1. rhombohedral Kr (R-3m, no. 166): r2SCAN+D3(BJ)-ATM+SOC mean atomic volume 46.6 Å3/atom
2. CrPt (Pmma), -1% biaxial strain in the (001) plane: DFT (r2SCAN) unit-cell edge length a 4.379 Å, b lattice parameter 2.727 Å, c-axis lattice parameter 4.797 Å, crystal density 14.33 g/cm3, mean nearest-neighbour distance 2.669 Å, shortest Pt–X distance (X in the first shell) 2.669 Å
3. trigonal BaSr2Ti3O9 (barium strontium titanium oxide) (P-3m1, no. 164), uniaxially strained by +2.4% along [11-20]: DFT (r2SCAN) mean atomic volume 12.4 Å3/atom
4. In3GaP3As (P3m1): DFT (LDA) ΔEf -0.21 eV atom⁻¹
5. cubic ScAl3N4 (scandium aluminum nitride) (P-43m, no. 215): TASK median optical transition energy 8.846 eV
6. triclinic Ca2MnN3 (calcium manganese nitride) (P-1, no. 2): DFT (PBEsol) ΔEf -0.98 eV atom⁻¹
7. Mo4CuGeC2 (P-6m2), on the lattice of Mo4AuGeC2: DFT (r2SCAN) c33 224.5 GPa, c44 66.26 GPa, ν (Hill average) 0.306, longitudinal wave velocity of the polycrystalline aggregate 5.671 km s⁻¹, polycrystalline transverse sound velocity 2.996 km s⁻¹, Debye temperature ΘD from the average sound velocity 417.5 K
8. triclinic C7H6ClNO4S (P-1, no. 2): HSE06+D3(BJ) calculated smallest valence-to-conduction band gap at the same k-point 3.708 eV
9. cubic Hg4STe3 (P-43m, no. 215): DFT (PBEsol) VRH shear modulus G 11.42 GPa, modulus of elasticity (Hill average) 31.59 GPa, c11 55.64 GPa, c12 39.99 GPa, c44 14.71 GPa, ν (Hill average) 0.384
10. triclinic C14H4S12 (P-1, no. 2), (010) biaxial strain, ε = -1.2%: HSE06+D3(BJ) calculated smallest valence-to-conduction band gap at the same k-point 1.935 eV
11. NpTe (Fm-3m): hybrid DFT (HSE06) (remark: without LO-TO splitting) highest phonon wavenumber at q = 0 (without LO–TO splitting) 156 cm^-1
12. orthorhombic Sc5Bi4Se (scandium bismuth selenide) (Immm, no. 71): DFT (r2SCAN) ΔEf -1.03 eV atom⁻¹
13. Ga7P2As4Sb (R3m): r2SCAN+SOC (remark: doubtful: it includes the strain energy of another functional's geometry) ΔEf -0.41 eV atom⁻¹
14. monoclinic Mo2VTe6 (molybdenum vanadium telluride) (C2/m, no. 12): optB88-vdW (remark: doubtful: it includes the strain energy of another functional's geometry) ΔEf -0.17 eV atom⁻¹
15. NbRh2Zn (I4/mmm), +5.4% shear strain between [001] and [110]: DFT (r2SCAN) 589 nm reflectivity 55.16 %, index of refraction at 589 nm 4.697, absorption index k at 589 nm 3.074, index of refraction at 193 nm 1.143
16. C10H18Br2N4S2Sn (P-1), at 1 GPa: rVV10 mean atomic volume 10.5 Å3/atom [lab value: C10H18Br2N4S2Sn (P-1) at ambient pressure: volume = 11.75 Å³/atom (293 K, diffraction)]